| compound | symmetry | case | theory | remark | result | expt. |
|---|---|---|---|---|---|---|
| B2 TiPt | Pm-3m | - | AM05+SOC | - | average DOS within approximately ±0.2 eV of the Fermi level 1.370 states/eV per atom; mean Fermi velocity ⟨vF⟩ 3.777 10⁵ m/s | - |
| tetragonal SrSc2PbO6 | P4/mmm | external pressure of 3 GPa | PW91 | - | V/N 13.9 Å^3/atom | - |
| ZrNb2TaN4 | Cm | - | DFT (PBE) | - | V/N 11.3 Å^3/atom | - |
| monoclinic In2Te3 | Cc | - | PET-MAD-S 1.6 (machine-learned potential) | - | heat of formation -0.47 eV/atom | In2Te3 (ZnS type, F-43m): formation enthalpy = -199 kJ/mol, or -0.412 eV/atom (298 K) |
| trigonal ordered Sn0.5Si0.5C | P3m1 | ε_[1-100] = +3%, uniaxial | DFT (PBEsol) | - | V/N 13.3 Å^3/atom | - |
| Zr4CAs4 | I4/mmm | -3.6% biaxial strain in the (001) plane | DFT (PBEsol) | - | lowest zone-center optical phonon frequency (negative if imaginary) -87.63 cm-1 | - |
| GaS | - | two-dimensional crystal | DFT-LDA | - | EA 4.09 eV | - |
| trigonal ordered W0.5Mo0.5N | P3m1 | biaxial ε∥ = -1.2%, (0001) plane | DFT (PBE) | - | average DOS within approximately ±0.4 eV of the Fermi level 0.677 states/eV per atom; ΔE vs. the undeformed cell 4.076 meV/atom; average in-plane normal stress (+ tensile, − compressive) -4.866 GPa | - |
| Mg6GeZnSe8 | C2/m | - | DFT (PBE) | - | ⟨dNN⟩ (Ge site, 6-fold coordination) 2.805 Å | - |
| monoclinic Ti2NiAl5 | P2 | external pressure of 4 GPa | DFT-LDA | - | V/N 14.2 Å^3/atom | - |
| CsVMo2O8 | P-3m1 | +4.5% shear strain between [11-20] and [0001] | PBEsol+U | - | highest spin moment of any atom 1.468 μB; ΔE vs. the undeformed cell 1.976 meV/atom; shear stress τ 0.754 GPa | - |
| orthorhombic ScPb2NbO6 | Pmm2 | ε_[010] = +0.5%, uniaxial | mBJ | - | calculated VBM–CBM gap 2.89 eV | unstrained ScPb2NbO6 (alloy, Pm-3m): band gap = 3.2 eV (optical absorption edge) |
| cubic perovskite MgTiO3 | - | external pressure of 8 GPa | PET-OMAD-S (machine-learned potential) | - | lowest zone-center optical phonon frequency (negative if imaginary) -244.2 cm-1 | - |
| orthorhombic CuGaF4 | Cmmm | using the CuInF4 cell parameters | DFT (PBE) | doubtful | average DOS within approximately ±0.2 eV of the Fermi level 0.262 states/eV per atom | - |
| trigonal FePtNi2 | P-3m1 | - | DFT (PBE) | - | ħω_p,c 4.540 eV; orientation-averaged ρλ product 6.521 10⁻¹⁶ Ω m²; in-plane ρλ product 5.388 10⁻¹⁶ Ω m²; bulk resistivity × MFP, c direction 11.25 10⁻¹⁶ Ω m² | - |
| L10 PdFe | - | - | DFT (PBEsol) | - | lowest zone-center optical phonon frequency (negative if imaginary) 174.3 cm-1 | - |
| Sr2TiPbO6 | P4/mmm | - | MS2 | - | directional harmonic mean hole mass ⟨1/mh*⟩⁻¹ 1.256 mₑ | - |
| tetragonal HfGeO4 | P-421m | - | r2SCAN meta-GGA | - | calculated lowest direct band-gap energy E_dir 2.894 eV | - |
| SiGe | Imm2 | - | r2SCAN+rVV10 | - | B0 87 GPa | - |
| CsAu2Br3 | Cmcm | - | PET-OMat-S (machine-learned potential) | - | heat of formation -0.72 eV/atom | - |
| AlNO4 | P21 | - | DFT (PBEsol) | - | CBM effective mass 0.56 mₑ | - |
| Mg | Im-3m | - | MS2 | - | average DOS within approximately ±0.2 eV of the Fermi level 0.422 states/eV per atom; mean Fermi velocity ⟨vF⟩ 11.42 10⁵ m/s | - |
| CsCl-type YRh | - | external pressure of 2 GPa | DFT-LDA | doubtful | average DOS within approximately ±0.2 eV of the Fermi level 0.513 states/eV per atom; mean Fermi velocity ⟨vF⟩ 4.908 10⁵ m/s | - |
| fcc Cu | - | - | DFT-LDA | - | c44 98.41 GPa | C44 = 75.4 GPa (at room temperature, by averaging published measurements, on single crystals) |
| rhombohedral BaFe2HfO6 | R32 | - | DFT (PBE) | not the ground state | average DOS within approximately ±0.2 eV of the Fermi level 0.531 states/eV per atom; spin polarization near the Fermi level -45.68 %; highest spin moment of any atom 3.123 μB | - |
| monoclinic Hf2TiVO8 | Cm | ε_[001] = -2.25%, uniaxial | LDA+U | - | net magnetic moment μ 0.08 Bohr magnetons per atom | - |
| tetragonal Ti4O5 | I4/m | external pressure of 6 GPa | GFN1-xTB (tight binding) | - | average DOS within approximately ±0.2 eV of the Fermi level 1.763 states/eV per atom | - |
| trigonal AlBP2 | P-3m1 | - | PBE+D3(BJ) | - | V/N 14.3 Å^3/atom | - |
| monoclinic ordered InTe0.5S0.5 | P21/m | - | DFT (PBEsol) | - | calculated VBM–CBM gap 0.40 eV | - |
| monoclinic ordered Sn0.125Si0.875C | Cm | - | GFN1-xTB (tight binding) | - | V/N 11.5 Å^3/atom | - |
| cubic SrSnO3 | Pm-3m | external pressure of 7.5 GPa | DFT (PBE) | - | lattice parameter a 4.048 Å; density 6.368 g cm⁻³; mean nearest-neighbour distance 2.192 Å; smallest separation between any tin atom and another atom 2.024 Å | SrSnO3 (orthorhombic, Pnma) at ambient pressure: density = 6.56 g/cm³ (powder, X-ray density) |
| tetragonal VAu4 | I4/m | (110) plane strained biaxially by +2.4%, remaining dimensions unchanged | DFT (PBE) | - | calculated VBM–CBM gap 0.00 eV | - |